Simulation summary

Formula, Symmetry, Case, Theory, Remark, Result, lab value
cubic ZrC (001) surface, -, thickness t = 7.1 Å, PBE, -, surface energy 1.61 J/m2, ZrC (Fm-3m): mean surface energy 0.9 J/m²
calcite-type TiBO3, R-3c, -, PBE, -, density 3.704 g/cm³; mean distance to the nearest neighbour 1.527 Å; lattice constant a 4.702 Å; lattice constant c 14.99 Å; mean distance from Ti to its 6 nearest neighbours 2.080 Å, "a = 4.672, c = 14.949 Å (diffraction)"
ordered In0.8Ga0.2Sb (11-20) surface, R3m, thickness t = 7.0 Å, MACE-MPA-0 (machine-learned potential), -, surface energy 0.39 J/m2, -
Sn3Ge4Si5, P3m1, "neutral silicon vacancy defect (site 2 of 5), 36 atoms per supercell, pure elements as reference", PET-OMat-S (machine-learned potential), -, defect formation energy 1.04 eV, -
Zn2SO, P3m1, -, PBEsol, doubtful: the cell and its end members may not have kept one structure, energy of mixing from ZnO and ZnS in the P63mc structure 134.8 meV/atom, -
Hf2WTiO8, Cmmm, "neutral hafnium vacancy defect, 24-site supercell", PBE, doubtful, density of states within about 0.4 eV of the Fermi level 0.000 states/eV per atom, -
PdTa2S2Se4, C2/m, -, vdW-DF-C09, -, calculated band gap 0.00 eV, -
Ti4Al2CN, P-3m1, -, PET-OMAD-S (machine-learned potential), -, volume 13.2 Å³/atom, -
ordered In0.5Al0.5Se, -, nanosheet, HSE06@PBE, doubtful, ionization energy 6.66 eV, -
TaNbC2, P-6m2, -, MACE-MPA-0 (machine-learned potential), -, energy of formation -0.22 eV/atom, -
ordered Mg0.75Zn0.25O, Pm-3m, -, r²SCAN, -, lattice constant a 4.218 Å, -
MnPO4, Cmcm, -, PBE, -, density of states within about 0.4 eV of the Fermi level 0.134 states/eV per atom; spin polarisation near the Fermi level 99.90 %; largest spin moment on one atom 3.673 μB, -
Y3SiF5, P-62m, "neutral fluorine vacancy defect (2-fold site), 27-site supercell", LDA, doubtful, net spin moment of the cell 0.112 μB; largest spin moment on one atom 0.028 μB, -
PbNbO3, Pm-3m, -, r²SCAN, -, volume 13.4 Å³/atom, -
TlIn3N4, P3m1, -, HSE06, -, calculated gap between filled and empty levels 0.118 eV, -
CaMgF4, P4/mmm, -, PET-MAD-S 1.6 (machine-learned potential), -, volume 11.7 Å³/atom, -
ordered Sn0.5Si0.5O2 (100) surface, Pmn21, thickness t = 7.5 Å, PBE+D3(BJ), doubtful: the cell's symmetry or starting geometry may have kept it from a lower structure, calculated band gap 0.42 eV, -
Cu4BiSb3S8, Pm, -, PET-OMAD-S (machine-learned potential), -, volume 20.3 Å³/atom, -
δ-TiN, -, -, PBE, -, density of states within about 0.2 eV of the Fermi level 0.401 states/eV per atom; mean Fermi velocity 7.365 10⁵ m/s, -
GeSSe, P3m1, "nanosheet, 2L", LDA, -, cleavage energy 0.23 J/m2, -
GaB2N3, Imm2, -, PBEsol, -, volume 7.4 Å³/atom, -
HfZrTi2O8, I-4m2, -, HSE06, -, calculated widest gap near the Fermi level 5.171 eV; calculated gap between filled and empty levels 5.171 eV, -
Se, P3121, "neutral lattice vacancy, -1% biaxial strain in the (0001) plane, 27-atom supercell", PBEsol, -, mean outward shift of the defect site's first shell of neighbours -0.212 Å; largest shift of a host atom 0.252 Å, -
FeCoNi2, P4mm, -, PBEsol, -, lattice constant a 2.449 Å; lattice constant c 7.050 Å; density 9.114 g/cm³; mean distance to the nearest neighbour 2.438 Å; mean distance from Ni to its 12 nearest neighbours 2.458 Å, -